First-principles data

Calculations on Ti2HfCN2 (Immm) with r²SCAN yield a lattice constant a of 3.087 angstrom, a b-axis lattice constant of 4.423 angstrom, a lattice constant c of 9.234 angstrom, a ρ_calc of 8.277 g/cm3, a mean nearest-neighbour distance of 2.173 angstrom and a minimum interatomic distance of 2.157 angstrom. With PBEsol, we obtain for ordered Ga0.75Al0.25N (Pm, monoclinic) a lattice constant a of 5.141 angstrom, a b-axis lattice constant of 3.164 angstrom and a lattice constant c of 5.477 angstrom. With PBE, we obtain for a (110) thin film of GaP (about 12 Å thick) a lattice constant a of 3.892 angstrom, a b-axis lattice constant of 5.504 angstrom, a mean nearest-neighbour distance of 2.362 angstrom and a thickness between the outermost atoms of 10.15 angstrom. Calculations on MoSeTe (P63mc, hexagonal) with rev-vdW-DF2 yield a lattice constant a of 3.418 angstrom and a lattice constant c of 13.50 angstrom. Calculations on SnZrBa2O6 (P4/mmm, tetragonal) with PBE yield a lattice constant a of 4.211 angstrom and a lattice constant c of 8.351 angstrom. Calculations on a rhenium-for-molybdenum substitution (site 2 of 2) in SnMo3S8 (P-6m2, hexagonal) (16.7% Re) with rev-vdW-DF2 yield a lattice constant a of 3.289 angstrom, a lattice constant c of 24.27 angstrom, a mean dopant–neighbour distance over the 6 closest atoms of 2.402 angstrom and a change in cell volume per atom of 0.191 %. With PBEsol, we obtain for Zn3Na2Te4 (P-43m, cubic) a lattice constant a of 6.437 angstrom, a ρ_calc of 4.685 g/cm3, a mean nearest-neighbour distance of 2.768 angstrom and an average distance from Na to its 4 nearest neighbors of 2.787 angstrom. With PBEsol, we obtain for AlInSc4N6 (Cm, monoclinic) a lattice constant a of 16.26 angstrom, a b-axis lattice constant of 3.148 angstrom, a lattice constant c of 5.419 angstrom and a conventional-cell β of 108.9 degrees. Calculations on bcc Au with PBEsol yield a lattice constant a of 3.242 angstrom, a ρ_calc of 19.20 g/cm3, a mean nearest-neighbour distance of 2.807 angstrom and a minimum interatomic distance of 2.807 angstrom. Experimentally, Au (Fm-3m) has a density of 19.283 g/cm³ (single crystal, 296.5 K). With PBE, we obtain for CuCoSi4 (R-3m, rhombohedral) a lattice constant a of 3.881 angstrom and a lattice constant c of 19.01 angstrom. Calculations on rutile VO2 (P42/mnm) with PBEsol yield a lattice constant a of 4.538 angstrom, a lattice constant c of 2.805 angstrom, a ρ_calc of 4.769 g/cm3, a mean nearest-neighbour distance of 1.905 angstrom and a minimum interatomic distance of 1.905 angstrom. Experiment gives it a = 4.551, c = 2.851 Å (rutile, 346 K) and a density of 4.65 g/cm³ (C4 (rutile type)). Calculations on a hafnium-for-scandium substitution in InSc2N3 (Immm, orthorhombic) (1 in 10) with PBEsol yield a lattice constant a of 3.216 angstrom, a b-axis lattice constant of 4.540 angstrom, a lattice constant c of 9.610 angstrom, a mean dopant–neighbour distance over the 6 closest atoms of 2.214 angstrom and a change in cell volume per atom of 0.199 %. With r²SCAN, we obtain for quartz-type GeO2 a lattice constant a of 4.988 angstrom and a lattice constant c of 5.680 angstrom. As measured, it has a = 4.987, c = 5.652 Å (alpha-quartz type, 300 K, diffraction). Calculations on Nb substituting for Ti (site 3 of 3) in Ti3Ta3Al2C4 (P3m1) (1 in 12) with r²SCAN yield a lattice constant a of 3.106 angstrom, a lattice constant c of 18.74 angstrom, a mean dopant–neighbour distance over the 3 closest atoms of 2.140 angstrom and a change in cell volume per atom of 0.238 %. Calculations on TaHfSe4 (P2/m, monoclinic) with PBE+D3(BJ) yield a lattice constant a of 6.079 angstrom, a b-axis lattice constant of 3.562 angstrom, a lattice constant c of 6.193 angstrom, a ρ_calc of 8.363 g/cm3, a mean nearest-neighbour distance of 2.613 angstrom and a conventional-cell β of 90.11 degrees. With r²SCAN, we obtain for ilmenite SnMgO3 a lattice constant a of 5.265 angstrom and a lattice constant c of 14.10 angstrom. In experiments on it, a = 5.25, c = 14.09 Å (ilmenite, X-ray diffraction).